{"formula": "SnSiC2", "sg": "P-4m2", "xc": "LDA", "volume [Å³/atom]": 12.6}
{"formula": "rhombohedral GaAlAsSb", "sg": "R3m", "case": "+1% strain applied along the [0001] axis", "xc": "PBEsol", "volume [Å³/atom]": 25.9}
{"formula": "hexagonal iron thallium selenide Fe3TlSe3", "sg": "P63/m", "xc": "PW91", "magnetic moment [μB/atom]": 0.86}
{"formula": "hexagonal WSiC2", "sg": "P63mc", "case": "-3% (0001) biaxial strain, out-of-plane dimension fixed", "xc": "MACE-MPA-0 (machine-learned potential)", "remark": "without LO-TO splitting", "highest zone-center phonon [cm-1]": 788}
{"formula": "rhombohedral aluminum oxide", "sg": "R3m", "case": "+0.8% strain applied along the [0001] axis", "experiment": "unstrained Al2O3 (R-3c): volume = 8.50 Å³/atom (diffraction)", "xc": "rigid-ion Morse (force field)", "volume [Å³/atom]": 8.8}
{"formula": "orthorhombic scandium hafnium oxide Sc2HfO5", "sg": "Cmc21", "case": "-1.2% strain applied along the [100] axis", "xc": "WC", "remark": "doubtful", "hole mass (harmonic mean over directions) [m_e]": 1.191}
{"formula": "alpha-magnesium metal", "case": "+3% (10-10) biaxial strain, out-of-plane dimension fixed", "xc": "PBE+D3(BJ)", "density of states within about 0.2 eV of the Fermi level [states/eV per atom]": 0.418, "energy relative to the unstrained cell [meV/atom]": 10.77, "mean in-plane stress, positive in tension [GPa]": 2.409}
{"formula": "VN", "sg": "I4/mmm", "experiment": "VN (Fm-3m): volume = 8.77 Å³/atom (diffraction)", "xc": "PET-OMat-S (machine-learned potential)", "volume [Å³/atom]": 8.8}
{"formula": "orthorhombic platinum cadmium oxide Pt3CdO6", "sg": "Cmmm", "xc": "AM05", "computed band gap [eV]": 0.18}
{"formula": "tetragonal PbZrO2Se", "sg": "P4/mmm", "case": "pressurized to 7.5 GPa", "xc": "PBEsol", "electron effective mass [m_e]": 0.12}
{"formula": "tetragonal tungsten tantalum oxide WTaO4", "sg": "I-4m2", "case": "pressurized to 12 GPa", "xc": "PBE", "volume [Å³/atom]": 10.7}
{"formula": "cubic barium zirconium tin oxide Ba4Zr3SnO12", "sg": "Im-3m", "xc": "MACE-MPA-0 (machine-learned potential)", "volume [Å³/atom]": 15.2}
{"formula": "In2SeS", "case": "nanosheet, uniaxial strain of +4.8% parallel to the shortest primitive vector, no Poisson relaxation", "xc": "PBE+D3", "remark": "doubtful", "ionization potential [eV]": 6.00}
{"formula": "trigonal PbCdSSe", "sg": "P3m1", "xc": "PET-MAD-S 1.6 (machine-learned potential)", "volume [Å³/atom]": 24.9}
{"formula": "orthorhombic zirconium titanium silicide ZrTiSi2", "sg": "Pmn21", "case": "-4.5% biaxial strain parallel to (001)", "xc": "PBE", "volume [Å³/atom]": 15.3}
{"formula": "trigonal calcium nitride hydride", "sg": "P-3m1", "xc": "LDA", "remark": "without LO-TO splitting", "highest zone-center phonon [cm-1]": 788}